compound; symmetry; case; method; cell volume per atom [Å^3/atom]; experimental value
4H-zinc(II) sulfide; -; [11-20] axis strained uniaxially by -1.2%; AM05; 19; unstrained ZnS (4-layer polytype, P63mc): volume = 19.81 Å³/atom (diffraction)
TiNbAl₄; F-43m; -; DFT (PBEsol); 16; -